First-principles data

| Crystal | Space group | System | Method | Remark | Result | lab value |
|---|---|---|---|---|---|---|
| cochromite (Cr₂CoO₄) | - | - | GGA-PBE | - | cell length a 8.342 Å | a = 8.319 Å (spinel) |
| TiP-type MoC | - | - | HSE | - | K_0 377 GPa | - |
| Pb2MnO4 | P-421c | on the r2SCAN+U structure | r²SCAN0 | - | calculated lowest direct bandgap 3.60 eV | - |
| eitelite Na₂MgC₂O₆ | - | - | optB88-vdW | - | enthalpy of formation -2.1 eV/atom | - |
| Pd2MnSn | Fm-3m | - | RPBE | - | μ_spin(Mn) 4.05 μ_B | ordered moment = 4.23 μB (for Mn, magnetic and neutron diffraction study) |
| galenobismutite (Bi₂PbS₄) | - | - | r²SCAN+D3 | - | K_0 28 GPa | bulk modulus = 43.9 GPa (galenobismutite, single crystal, single-crystal X-ray diffraction) |
| Ba₆Ge₂₅ | P4₁32 | - | GGA-PBEsol | - | cell length a 14.495 Å | a = 14.563 Å (298 K, XRD) |
| clausthalite (PbSe) | - | - | GGA-PBEsol | - | enthalpy of formation -0.5 eV/atom | formation enthalpy = -100 kJ/mol (clausthalite, 298.15 K) |
| Au₂LaGe₂ | I4/mmm | - | r²SCAN | - | enthalpy of formation -0.6 eV/atom | - |
| chalcopyrite SnZnP₂ | - | at the r²SCAN equilibrium geometry | r²SCAN with independent particles and G0W0's gap, where absorption reaches 1 per μm | - | calculated E_g (optical) 1.71 eV | band gap = 1.45 eV (chalcopyrite, 300 K, direct, undoped) |
| PbFeO₄B | Pnma | - | r²SCAN+rVV10 | - | enthalpy of formation -1.9 eV/atom | - |
| Sr₂Si₅N₈ | Pmn2₁ | - | optB88-vdW | - | enthalpy of formation -1.3 eV/atom | - |
| spinel Cr₂CdO₄ | Fd3̄m | - | r²SCAN+D4 | the highest of several; with HSE06's ε∞ | longitudinal optical phonon frequency at the Γ point 694 cm⁻¹ | - |
| AgZr₂ | I4/mmm | - | revTPSS | - | V/N 21 Å^3/atom | volume = 21.08 Å³/atom (diffraction) |
| rutile MgF2 | P42/mnm | - | r²SCAN0 | - | enthalpy of formation -3.9 eV/atom | formation enthalpy = -1123.4 kJ/mol, or -3.8811 eV/atom (298 K) |
| half-Heusler CoHfSb | - | - | BLYP | - | calculated lowest direct bandgap 1.72 eV | - |